* Rb6AuCuO2 [P-6m2], ε_biax = +1.2% in the (0001) plane: PET-MAD-S 1.6 (machine-learned potential) cell volume per atom 35.2 Å^3/atom
* rhombohedral BiAlO3, ε_biax = -1.5% in the (0001) plane: PBEsol harmonic average of the effective mass of holes over crystal directions 1.619 m_e, energy relative to the unstrained structure 6.887 meV per atom, mean biaxial stress (tension positive) -6.445 GPa
* ordered W0.25Mo0.75Se2 [P-6m2], (0001) in-plane biaxial strain of +1.5%, no out-of-plane cell relaxation: rev-vdW-DF2 energy relative to the unstrained structure 5.838 meV per atom, mean biaxial stress (tension positive) 3.109 GPa
* CSi7 [R3m]: GFN1-xTB (tight binding) density of states within about 0.2 eV of the Fermi energy 0.060 states/eV per atom
* SiC [P-6m2]: r2SCAN cell volume per atom 9.0 Å^3/atom [observed: SiC (R3m): volume = 10.33 Å³/atom (diffraction)]
* ThIrAl [P-62m]: LDA density of states within about 0.2 eV of the Fermi energy 0.591 states/eV per atom
* 3R-MoSSe [R3m], ε_biax = -2% in the (0001) plane: PBE+D3(BJ) theoretical minimum vertical band gap 1.882 eV
* Hf2TaTiO8 [Pmm2]: LDA density ρ 9.691 g/cm^3, avg. NN distance r_NN 2.005 Å, unit-cell parameter a 3.482 Å, unit-cell parameter b 6.992 Å, unit cell dimension c 5.024 Å, average Ta-site bond length (8 nearest neighbors) 2.117 Å
* In2GaAl2As5 [Cm]: PET-OMAD-S (machine-learned potential) formation energy -0.30 eV/atom
* SnSi3CGe3 [Cm]: PBEsol cell volume per atom 19.4 Å^3/atom
* WSSe, nanosheet: PBE avg. NN distance r_NN 2.460 Å, separation of the outermost nuclei along the surface normal 3.393 Å, unit-cell parameter a 3.252 Å, unit-cell parameter b 5.624 Å, average W-site bond length (6 nearest neighbors) 2.484 Å
* MnFeCo6 [P4/mmm]: PET-OMat-S (machine-learned potential) incompressibility 92 GPa
* ordered LaNiGa1.5Al0.5 [Amm2], ε_biax = +3% in the (010) plane: PBE density of states within about 0.2 eV of the Fermi energy 0.741 states/eV per atom, energy relative to the unstrained structure 18.70 meV per atom, mean biaxial stress (tension positive) 4.478 GPa
* AgNbP2 [R-3m]: PBEsol unit-cell parameter a 3.120 Å, unit cell dimension c 23.36 Å, density ρ 6.643 g/cm^3, avg. NN distance r_NN 2.589 Å
* TiV3O8 [Cmmm]: PBEsol total magnetic moment per atom 0.25 μ_B/atom
* ordered In0.75Al0.25P0.5As0.5 [R3m], +1.5% axial strain in the [1-100] direction: PBE average transverse strain -0.378 %
* ordered PbS0.25Se0.75 [Imma]: PW91 (remark: doubtful: it includes the strain energy of another functional's geometry) energy relative to the Pmm2 ordering -0.697 meV per atom
* Pt2IrIn [P4/mmm]: MACE-MPA-0 (machine-learned potential) modulus of rigidity (Hill average) 70.98 GPa, Hill-averaged Young's modulus 191.1 GPa, elastic modulus C11 273.8 GPa, elastic modulus C12 178.7 GPa, elastic modulus C13 172.8 GPa, elastic modulus C33 268.0 GPa
* IrCoGe2 [P21]: PBE cell volume per atom 14.3 Å^3/atom
* BaAl2NbO6 [R32]: PBEsol density ρ 5.836 g/cm^3, avg. NN distance r_NN 1.979 Å, unit-cell parameter a 5.326 Å, unit cell dimension c 13.21 Å
* Pb3Cl5Br [Cmc21], at 4.5 GPa: BLYP (remark: doubtful) harmonic average of the effective mass of holes over crystal directions 1.954 m_e
* Pb2ZrTiO6 [P4/mmm]: SevenNet-l3i5 (machine-learned potential) (remark: without LO-TO splitting) top zone-centre optical mode 764 cm^-1
* Ti2MoFe [P2/m]: r2SCAN (remark: doubtful: it includes the strain energy of another functional's geometry) formation energy 0.02 eV/atom
* NiAg [P63/mmc]: PBE theoretical E_g 0.00 eV
* Cs4SnS4 [P-43m]: PET-MAD-S 1.6 (machine-learned potential) formation energy -1.21 eV/atom
* ordered InP0.8As0.2 [I-4m2], ε_biax = +0.75% in the (001) plane: PBE cell volume per atom 27.2 Å^3/atom
* ordered K0.5Li0.5NbO3 [R3]: BLYP harmonic average of the effective mass of holes over crystal directions 1.850 m_e
* ordered AlP0.5As0.5 [R3m], +1.5% axial strain in the [0001] direction: PBEsol (remark: without LO-TO splitting) top zone-centre optical mode 409 cm^-1
* ordered Zn0.5Cd0.5CO3 [R-3]: r2SCAN+D3(BJ)-ATM harmonic average of the effective mass of holes over crystal directions 1.720 m_e
* CoNiSn2 [Pmm2], +2.4% axial strain in the [100] direction: LDA density of states within about 0.2 eV of the Fermi energy 0.662 states/eV per atom, average Fermi velocity 2.794 10⁵ m/s, spin polarization ratio near the Fermi energy -44.31 %, highest spin moment of any atom 0.300 μ_B
* V6CN5 [P2/m], ε_biax = +1% in the (001) plane: r2SCAN first-shell N bond distance (max.) 2.128 Å, relative change in the (001) interplanar spacing -0.776 %
* Pt2S2SeTe [P3m1]: LDA (remark: doubtful: it includes the strain energy of another functional's geometry) formation energy 0.04 eV/atom